DFT results

compound; space group; system; functional; remark; result; experimental value
Er; P63/mmc; -; r²SCAN0; 4f moments left out; net moment 0.73 μB per atom; saturation moment per atom = 9.1 μB (0 K)
cubic lithium iodide; -; -; revPBE; -; "isotropic shear modulus 10.3 GPa; isotropic Young's modulus 25.6 GPa; isotropic Poisson's ratio 0.247; elastic constant C11 26.4 GPa; elastic constant C12 12.2 GPa; elastic constant C13 12.2 GPa"; shear modulus = 10.89 GPa (NaCl structure, polycrystal, 298 K, Voigt-Reuss-Hill average of single-crystal constants, from single-crystal elastic constants), Young's modulus = 27.45 GPa (NaCl structure, polycrystal, 298 K, Voigt-Reuss-Hill average of single-crystal constants, from single-crystal elastic constants), Poisson's ratio = 0.261 (rock salt, single crystal, 295 K, Hill average of single-crystal constants, ultrasonic pulse), C11 = 28.5 GPa (NaCl type, 298 K, adiabatic), C12 = 14 GPa (single crystal, 298 K)
paraguanajuatite (bismuth selenide); -; -; r²SCAN+D3, Reuss's bound, as under hydrostatic pressure; -; bulk modulus 29 GPa; bulk modulus = 53 GPa (rhombohedral tetradymite, 300 K, high-pressure powder XRD)
V4O7; P-1; -; r²SCANh; -; volume 10.0 Å³ per atom; volume = 10.04 Å³/atom (diffraction)
cubic perovskite potassium niobate; -; -; vdW-DF-cx; -; "elastic constant C33 413 GPa; elastic constant C44 95.1 GPa; elastic constant C66 95.1 GPa"; C44 = 90 GPa (cubic, high-temperature cubic phase)
CrB-type yttrium monosilicide; -; -; vdW-DF3-opt2; -; volume 21.4 Å³ per atom; -
α-cadmium sulfate; -; -; PBEsol; -; computed least direct gap 3.50 eV; -
KSi2P3; C2/c; single point on the r2SCAN geometry; LC-ωPBE; -; computed least direct gap 6.31 eV; -